Computed values

1. Mg2Cd4SeSTe4 (No. 8): revTPSS (remark: doubtful: it includes the strain energy of another functional's geometry) ΔHf -0.63 eV/atom
2. LaMg2Zn2 (No. 12): DFT-LDA electronic density of states near the Fermi level (within about 0.2 eV) 0.621 states/eV per atom
3. LuH2O2Cl (No. 11): MACE-MPA-0 (machine-learned potential) mean atomic volume 11.4 A^3/atom; vs lab value: volume = 11.46 Å³/atom (140 K, diffraction)
4. NbRh2 (No. 63), constrained to the WRh2 lattice: r2SCAN meta-GGA avg. NN distance rNN 2.676 Å, average of the 12 shortest interatomic distances from the Nb site 2.722 Å
5. LaAuZn2Ge (No. 42): HSE12s electronic density of states near the Fermi level (within about 0.4 eV) 0.326 states/eV per atom
6. ZnS (P42/mnm): r2SCAN meta-GGA mean atomic volume 20.6 A^3/atom; vs lab value: ZnS (10-layer polytype, P63mc): volume = 19.76 Å³/atom (diffraction)
7. TaNbMo2C2 (No. 156): r2SCAN meta-GGA lattice parameter a 3.099 Å, cell length c 9.514 Å, density 10.28 g/cm^3, avg. NN distance rNN 2.141 Å
8. Ag4Al3 (No. 71): DFT (PBEsol) calculated band gap Eg 0.00 eV
9. ordered Hg0.5Zn0.5Se (No. 8), 2 GPa: r2SCAN meta-GGA mean atomic volume 25.0 A^3/atom
10. Mg4Hg2Se2TeS3 (No. 5): r2SCAN meta-GGA (remark: without LO-TO splitting) highest phonon wavenumber at q = 0 (without LO–TO splitting) 332 cm⁻¹
11. ordered Sr0.5Ca0.5I2 (No. 10), (100)-plane biaxial strain: +1%: HISS+SOC calculated band gap Eg 4.77 eV
12. MoP (No. 109): r2SCAN meta-GGA density 7.293 g/cm^3, avg. NN distance rNN 2.450 Å, lattice parameter a 3.211 Å, cell length c 11.21 Å, average of the 6 shortest interatomic distances from the Mo site 2.458 Å; vs lab value: MoP (hexagonal, P-6m2): density = 7.34 g/cm³ (298 K)
13. Li2PtO3 (C2/m): BLYP (remark: doubtful) harmonic mean of the directional hole effective masses 4.179 m₀
14. CuHg2GaSe2S2 (P1): HSE06 hybrid DFT calculated band gap Eg 0.74 eV
15. Ti4GeC2P (P-6m2): r2SCAN meta-GGA phonon-induced electrical resistivity parallel to the basal plane at 300 K 18.21 μΩ-cm, phonon-limited electrical resistivity ρc at 300 K 36.68 μΩ-cm, electron-phonon coupling strength λ 0.232, electron mean free path (EMFP) at 300 K 9.253 nm
16. YSc2In2N5 (No. 8), (001)-plane biaxial strain: +4.5%: DFT (PBEsol) lowest q = 0 optical phonon frequency ν_opt (minus sign if imaginary) 84.25 cm⁻¹, direction-averaged optical dielectric constant 9.755, mean long-wavelength refractive index 3.123
17. WMoRhAg (No. 47): MACE-MPA-0 (machine-learned potential) (remark: without LO-TO splitting) highest phonon wavenumber at q = 0 (without LO–TO splitting) 209 cm⁻¹
18. marcasite-type FeSe2 (Pnnm): TM mean atomic volume 16.1 A^3/atom; vs lab value: volume = 16.52 Å³/atom (198 K, diffraction)
19. AgAlSiS4 (No. 82): DFT (PBEsol) mean atomic volume 21.4 A^3/atom
20. CaSnO3 (Cmcm), -2% uniaxial strain along [100]: r2SCAN meta-GGA longest Sn–neighbour distance in the first coordination sphere 2.091 Å, avg. transverse strain εT 0.330 %
21. ordered Mg0.2Cd0.8S (No. 160): vdW-DF2 harmonic mean of the directional hole effective masses 0.344 m₀
22. N2Te3O (No. 9): r²SCAN+D3(BJ) lowest q = 0 optical phonon frequency ν_opt (minus sign if imaginary) 46.62 cm⁻¹
23. SiSe2 (I-42d), +3.6% biaxial strain in the (001) plane, other dimensions held: HSE06 hybrid DFT calculated band gap Eg 3.54 eV; vs lab value: unstrained SiSe2 (phase not stated): band gap = 2.4 eV
24. CsK2ScP2O8 (No. 164), -1.2% uniaxial deformation along [11-20]: DFT (PBEsol) static dielectric constant ε0 10.3
25. ZrIr2Zn (No. 123): vdW-DF2 (remark: doubtful) average electron speed at the Fermi level 5.394 10⁵ m/s
26. CsScCdI6 (P312): DFT (PBEsol) (remark: without LO-TO splitting) highest phonon wavenumber at q = 0 (without LO–TO splitting) 219 cm⁻¹
27. LaIr2Ga2 (I4/mmm): vdW-DF (remark: without LO-TO splitting) highest phonon wavenumber at q = 0 (without LO–TO splitting) 235 cm⁻¹
28. FeCr2S4 (C2/m), -2.4% biaxial strain in the (001) plane, other dimensions held: r2SCAN meta-GGA avg. NN distance rNN 2.223 Å, shortest S nearest-neighbour distance 2.212 Å, longest S–neighbour distance in the first coordination sphere 2.403 Å
29. K2S2O5 (P21/m), -2.25% biaxial strain in the (001) plane: DFT (PBEsol) strain energy 2.874 meV per atom, average in-plane stress (σxx + σyy)/2 (tensile > 0) -1.083 GPa
30. MoPt2Ni (No. 123): TPSS calculated band gap Eg 0.00 eV
31. CsK2InCl6 (R3), -2% biaxial strain in the (0001) plane: HSE06+BSE exciton binding energy (lowest direct state) 1.963 eV, first bright exciton energy EX 3.800 eV, refractive index at λ = 589 nm from the Bethe–Salpeter equation 1.737
32. Ti2ZnGa5 (Cmmm): DFT (PBEsol) density 6.977 g/cm^3, avg. NN distance rNN 2.645 Å, lattice parameter a 5.328 Å, lattice parameter b 8.563 Å, cell length c 5.319 Å, average of the 12 shortest interatomic distances from the Ti site 2.788 Å